Sr4InGa5Si2 (Imm2) | optB88-vdW | calculated E$_g$ 0.00 eV
CrHfC (P3m1) | MACE-MPA-0 (machine-learned potential) | mean atomic volume 12.8 Å³/atom
TaHfMo2P4 (Amm2), on the lattice of TaNbMo2P4 | r²SCAN+SOC | calculated E$_g$ 0.00 eV
chalcopyrite copper gallium diselenide (I$\bar{4}$2d) | PET-OMAD-S (machine-learned potential) | VRH shear modulus G 27.33 GPa | polycrystalline Young's modulus (Hill) 72.18 GPa | single-crystal elastic constant C11 88.78 GPa | single-crystal elastic constant C12 56.21 GPa | single-crystal elastic constant C13 56.06 GPa | single-crystal elastic constant C33 88.42 GPa
Zr$_5$NbN$_6$ (P4/mmm) | DFT (r2SCAN) | electronic density of states near the Fermi level (within about 0.4 eV) 0.350 states/eV per atom
PtAuTiMg (F$\bar{4}$3m) | MACE-MPA-0 (machine-learned potential) | mean atomic volume 16.6 Å³/atom
BiCsS$_2$ (R3m) | DFT-PBEsol | bulk modulus 40 GPa
Zn$_2$Sc$_2$Ba (Cmmm) | hybrid DFT (HSE06) | calculated E$_g$ 0.00 eV
Ba2V3O9 (P21), -1% biaxial strain in the (001) plane | DFT (r2SCAN) (remark: without LO-TO splitting) | ω$_{max}$(Γ) 950 cm^-1
barium disilicide (P4$_3$32), +1.5% [001] uniaxial strain, lateral dimensions fixed | evGW0@r²SCAN (remark: doubtful) | calculated minimum direct band gap 0.321 eV [observed: BaSi2 (Pnma): smallest direct gap = 1.39 eV (film, 500 nm, 295 K, direct absorption edge from photocurrent spectrum)]
half-Heusler IrTiAs (F$\bar{4}$3m) | MS2 | mean atomic volume 16.9 Å³/atom
Sc$_6$As$_3$Te$_2$Se (C2/m) | PET-MAD-S 1.6 (machine-learned potential) | VRH shear modulus G 47.57 GPa | polycrystalline Young's modulus (Hill) 117.7 GPa | highest zone-center phonon frequency of the computed cell 256.0 cm^-1 | alloy formation enthalpy from the R$\bar{3}$m parent compounds Sc$_2$AsSe and Sc$_2$AsTe 9.655 meV atom⁻¹ | Voigt-Reuss-Hill Poisson ratio ν$_{VRH}$ 0.237 | polycrystalline longitudinal sound velocity 5.160 km/s
Pd2In2Sn (P-3m1) | DFT (LDA) | calculated E$_g$ 0.00 eV
Cu3PS4 (Pmn21), +0.8% biaxial strain in the (001) plane | optB88-vdW | calculated minimum direct band gap 0.952 eV
dititanium nitride (R$\bar{3}$m) | OFR2 | mean atomic volume 12.3 Å³/atom [observed: Ti2N (I41/amd): volume = 12.58 Å³/atom (diffraction)]
Ge$_2$Si$_2$C (R3m), (0001) plane strained biaxially by +2.4% | hybrid DFT (HSE06) | mean atomic volume 17.5 Å³/atom